Computed values

formula, symmetry, case, expt., method, remark, result
rhombohedral PdAuAl₄, R3̄m, -, -, DFT (PBE), -, cell length a 4.236 Å; lattice constant c 20.88 Å; D_calc 6.313 g/cm³; average distance from each atom to its closest neighbor 2.565 Å; shortest Al nearest-neighbour distance 2.538 Å; maximum distance from Al to its first-shell neighbors 2.992 Å
rock-salt SrO, Fm-3m, -, "bulk modulus 91 GPa (powder, high-pressure X-ray diffraction)", SevenNet-l3i5+D3(BJ) (machine-learned potential), -, bulk modulus B 86 GPa
trigonal In₂NP, P3m1, -, -, PBE+D3, doubtful: it includes the strain energy of another functional's geometry, ΔHf 0.07 eV per atom
Hf4CN3, C2/m, -3% biaxial strain in the (001) plane, -, DFT (PBE), -, atomic volume 11.4 Å^3/atom